Crystal	Symmetry	Case	Theory	Remark	Result	experimental value
Pt$_{4}$AgTi$_{3}$Cu$_{2}$	Pmmm, No. 47	-	GGA-PBEsol	-	transverse elastic wave velocity in the polycrystal 2.317 km/s; θ$_{D}$ from the mean sound velocity 317.3 K	-
Sc$_{2}$Se$_{3}$	Immm, No. 71	-	r²SCAN	without LO-TO splitting	highest-frequency Γ mode without LO–TO splitting 280 cm-1	-
rutile-type IrO$_{2}$	-	under uniaxial strain of +2% in the [110] direction, other dimensions fixed	SevenNet-0 (machine-learned potential)	-	energy difference ΔE with respect to the unstrained lattice 5.671 meV/atom; applied uniaxial stress (σ > 0 for tension) 8.210 GPa	-
ScAgCuMg	F-43m, No. 216	-	SevenNet-l3i5 (machine-learned potential)	-	longitudinal sound velocity v$_{l}$ (polycrystalline) 4.287 km/s; transverse elastic wave velocity in the polycrystal 2.006 km/s; θ$_{D}$ from the mean sound velocity 257.7 K	-
LiBaTlSb$_{2}$	I-4m2, No. 119	-	MACE-MPA-0 (machine-learned potential)	-	C$_{11}$ 42.63 GPa; C$_{12}$ 15.27 GPa; C$_{13}$ 17.62 GPa; C$_{33}$ 45.02 GPa; C$_{44}$ -1.01 GPa	-
LaIr$_{2}$	Fd-3m, No. 227	-	PBEsol+SOC	-	density of states within about 0.2 eV of the Fermi energy 0.696 states/eV per atom	-
HfTa$_{2}$	P-6m2, No. 187	-	SCAN	-	density of states within about 0.2 eV of the Fermi energy 1.054 states/eV per atom; average band velocity magnitude at E$_{F}$ 3.861 10⁵ m/s	-
β-TeO$_{3}$	-	-	PBEsol+D3(BJ)	-	calculated E$_{g}$ 1.29 eV	band gap = 3.25 eV (VF3-type rhombohedral (phase I, beta-TeO3), powder)
MgZrCo	Cmcm	-	PET-OMat-S (machine-learned potential)	-	lowest optical-branch frequency at the BZ center (negative for an imaginary mode) 91.88 cm-1	-
Ti2AuNiAl2	P-6m2	-	WC	-	density of states within about 0.2 eV of the Fermi energy 0.930 states/eV per atom	-
antiperovskite Ti$_{3}$AlC	-	-	GGA-PBEsol	-	maximum phonon frequency at Γ (simulation cell) 709.1 cm-1; isotropic Poisson ratio (VRH) 0.227; longitudinal sound velocity v$_{l}$ (polycrystalline) 8.486 km/s; transverse elastic wave velocity in the polycrystal 5.042 km/s; θ$_{D}$ from the mean sound velocity 686.4 K	Poisson's ratio = 0.25 (powder)
Mo$_{2}$RuIr$_{5}$Al$_{4}$	I4/mmm, No. 139	+0.8% axial strain in the [100] direction	r2SCAN+SOC	-	density of states within about 0.4 eV of the Fermi energy 0.290 states/eV per atom	-
NaBC	P6$_{3}$/mmc, No. 194	-	r²SCAN	-	photon energy at which the absorption coefficient reaches 10 μm⁻¹ 1.639 eV; reflectance (589 nm) 28.73 %; n at 589 nm 2.920; extinction coefficient k at 589 nm 1.010; n at 193 nm 2.298	-
Cu$_{2}$Al$_{3}$	I4/mmm, No. 139	-	rev-vdW-DF2	-	mean atomic volume 14.1 Å³/atom	-
Pt2AuZn3	P4/mmm	at 3 GPa	CHGNet 0.3.0 (machine-learned potential)	doubtful: it relaxed to a cell whose proportions differ from the given one's by over 8%	mean atomic volume 15.0 Å³/atom	-
MoNi3Al2	P4/mmm	-	r²SCAN	-	density of states within about 0.2 eV of the Fermi energy 0.641 states/eV per atom	-
Cs$_{3}$Au$_{3}$P$_{2}$	R-3m, No. 166	+2.25% axial strain in the [11-20] direction	SCAN+rVV10	-	calculated E$_{g}$ 1.19 eV	-
ScHfN$_{2}$	R-3m, No. 166	-	GGA-PBEsol	-	longitudinal sound velocity v$_{l}$ (polycrystalline) 7.269 km/s; transverse elastic wave velocity in the polycrystal 4.454 km/s; θ$_{D}$ from the mean sound velocity 653.2 K	-
ordered Mg$_{0.4}$Zn$_{0.6}$Se	I4/mmm, No. 139	-	HSE	doubtful	calculated minimum direct band gap 1.253 eV	-
Ga$_{4}$PAs$_{2}$Sb	Pmm2, No. 25	-	GGA-PBEsol	-	E$_{form}$ -0.26 eV/atom	-
YScCu$_{2}$Te$_{4}$	P2/m, No. 10	-	GGA-PBEsol	-	E$_{form}$ -0.82 eV/atom	-
Ti2Rh	I4/mmm	-3% uniaxial strain along [001]	mBEEF	-	calculated E$_{g}$ 0.00 eV	unstrained Ti2Rh (phase not stated): band gap = 0 eV (a metal, no gap)
Hf$_{2}$CrMn$_{3}$	R-3m, No. 166	-1.5% axial strain in the [1-100] direction	r2SCAN+rVV10	doubtful	calculated E$_{g}$ 0.00 eV	-
Sc$_{2}$AgZn	P4/mmm, No. 123	-	GGA-PBEsol	-	E$_{form}$ -0.35 eV/atom	-